Computed values

| formula | space group | method | remark | formation energy [eV atom⁻¹] | measured |
|---|---|---|---|---|---|
| AlInGa₂O₆ | R3, No. 146 | PBEsol | - | -2.15 | - |
| W₂Nb₃ | Fmmm, No. 69 | LDA | doubtful: it includes the strain energy of another functional's geometry | -0.02 | - |
| PdCoSi₂ | P4/mmm, No. 123 | PBE | - | -0.30 | - |
| Ga₅AlSbAs₅ | Pm, No. 6 | PBE | - | -0.31 | - |
| In₃Ni₂ | P3̄m1, No. 164 | r²SCAN | doubtful: it includes the strain energy of another functional's geometry | -0.22 | formation enthalpy -104 kJ/mol (at 298 K) |
| PtIr₃GeSi₃ | Pm, No. 6 | PBE | - | -0.62 | - |
| Hf₂SeSH₄ | P4/mmm, No. 123 | PBE | - | -0.32 | - |
| GeTi₃C₃Sn | P3m1, No. 156 | LDA | doubtful: it includes the strain energy of another functional's geometry | 0.01 | - |